First-principles data

ψ-Au3In2, +2% biaxial strain in the (0001) plane, other dimensions held by PBE+D3 → electronic density of states near the Fermi level (within about 0.2 eV) 0.304 states/eV per atom
Re2S3Se [R3m] by r2SCAN → electronic density of states near the Fermi level (within about 0.2 eV) 0.789 states/eV per atom
α-Ta2C [P-3m1], +2% biaxial strain in the (0001) plane by LAK → electronic density of states near the Fermi level (within about 0.2 eV) 0.227 states/eV per atom, average v_F 5.220 10⁵ m/s
Pb6SnSe7 [R-3], on the lattice of Pb6SnS7 by HSE03 (remark: doubtful: the step to a band edge, which was taken from another method's bands, may not hold here) → calculated E_gap 0.00 eV
Si2N2O [Cmc21], +2% uniaxial strain along [100] by PBE → volume per atom 12.3 Å3/atom; vs expt.: unstrained Si2N2O (Cmc21): volume 11.82 Å³/atom (diffraction)
Al2SeTe2 [R-3m] by r2SCAN+rVV10 → calculated E_gap 0.00 eV
cadmium dichloride [R-3m], +2% biaxial strain in the (0001) plane by PBE+D3 → E_strain 4.172 meV atom⁻¹, avg. in-plane stress (+ = tension) 1.293 GPa
Nb3Ga [Pm-3m] by PBEsol → density ρ 8.656 g/cm3, avg. NN distance r_NN 2.870 Å, a 4.058 Å, mean distance between the gallium site and the 12 closest atoms 2.870 Å
Ge3C [P-4m2] by PBE → G_Hill 60.74 GPa, modulus of elasticity (Hill average) 148.7 GPa, C11 156.9 GPa, C12 55.47 GPa, C13 54.81 GPa, C33 165.6 GPa
copper monoxide [P4_2/mmc] by LDA → electronic density of states near the Fermi level (within about 0.2 eV) 0.526 states/eV per atom, average v_F 3.148 10⁵ m/s
MgZnO2 [P-6m2], -1% biaxial strain in the (10-10) plane by WC → E_strain 1.034 meV atom⁻¹, avg. in-plane stress (+ = tension) -1.609 GPa
V2Mo2Ge3Si5 [Amm2], on the lattice of Nb2Mo2Ge3Si5 by PBEsol → electronic density of states near the Fermi level (within about 0.4 eV) 0.380 states/eV per atom
MnMoSi2 [P2_1], on the lattice of MnMoGe2 by revPBE → electronic density of states near the Fermi level (within about 0.2 eV) 0.568 states/eV per atom, spin polarisation of the electronic states near the Fermi level -5.37 %, highest spin moment of any atom 2.567 Bohr magnetons
rock-salt niobium(IV) carbide [Fm-3m], -2.4% biaxial strain in the (001) plane by LDA → electronic density of states near the Fermi level (within about 0.2 eV) 0.341 states/eV per atom, average v_F 8.472 10⁵ m/s, E_strain 35.51 meV atom⁻¹, avg. in-plane stress (+ = tension) -23.09 GPa
SrZrGaSb [Amm2], +2% uniaxial strain along [100] by PBE (remark: doubtful) → volume per atom 26.5 Å3/atom
WCS [C2/m], at 2.5 GPa by r2SCAN → a 8.311 Å, lattice parameter b 3.083 Å, unit cell dimension c 6.505 Å, density ρ 10.73 g/cm3, avg. NN distance r_NN 2.066 Å, minimum first-shell coordination distance d_min of W 2.183 Å
inverse Heusler Ti2CoSi by WC → net magnetization 0.75 Bohr magnetons per atom
ZrO2 [P42/nmc], at 5 GPa by rigid-ion Morse (force field) (remark: doubtful: this method may have relaxed the cell to another structure than the given one; without LO-TO splitting) → maximum zone-center phonon frequency (no LO-TO splitting) 732 cm-1; vs expt.: ZrO2 (tetragonal, P42/nmc) at ambient pressure: highest zone-centre phonon 648 cm⁻¹ (powder, Raman spectroscopy)
HfVO4 [P-4m2] by LDA+U → highest spin moment of any atom 1.044 Bohr magnetons
manganese germanium nitride [P3m1], +2% biaxial strain in the (0001) plane by PBE (remark: not the ground state) → out-of-plane strain normal to (0001) -0.708 %
Ti2NbN3 [Immm] by SevenNet-l3i5 (machine-learned potential) → volume per atom 10.1 Å3/atom
Hg2ZnTe3 [Imm2], +2% uniaxial strain along [010] by PBE → calculated E_gap 0.00 eV
AlB3N3P [Pmm2] by HSE06 → calculated E_gap 2.39 eV
NaLaPb2O6 [P4/mmm] by MACE-MPA-0 (machine-learned potential) → C44 37.74 GPa, polycrystalline Poisson's ratio ν (Hill average) 0.317, polycrystalline longitudinal sound velocity 5.059 km/s, polycrystalline transverse sound velocity 2.618 km/s, Debye characteristic temperature from elastic data 351.3 K
InGa3Se4 [P3m1], -1.5% biaxial strain in the (0001) plane, other dimensions held by PBE+D3(BJ) → electron effective mass m* 0.10 m_e
cadmium monoxide, sheet, +2.4% biaxial strain in its plane by LDA → Γ-point frequency of the computational cell's topmost phonon branch 429.6 cm-1
CdInS2Br [C2/m] by PBE → wavenumber of the lowest-lying optical phonon at the Brillouin zone centre (negative if imaginary) 36.47 cm-1
cubic VFeSb by WC → formation energy per atom -0.24 eV/atom
MgSiSb2 [P3m1] by AM05 → electronic density of states near the Fermi level (within about 0.2 eV) 0.414 states/eV per atom, average v_F 3.103 10⁵ m/s
PbZrO3 [Pbam] by LDA (remark: doubtful: it includes the strain energy of another functional's geometry) → formation energy per atom -2.80 eV/atom
InAs [Cmcm] by SCAN → electronic density of states near the Fermi level (within about 0.4 eV) 0.355 states/eV per atom
RuSi [Pm-3m], on the lattice of CoSi by PBEsol → calculated E_gap 0.00 eV; vs expt.: unstrained RuSi (P213): band gap 0.26 eV (electrical transport)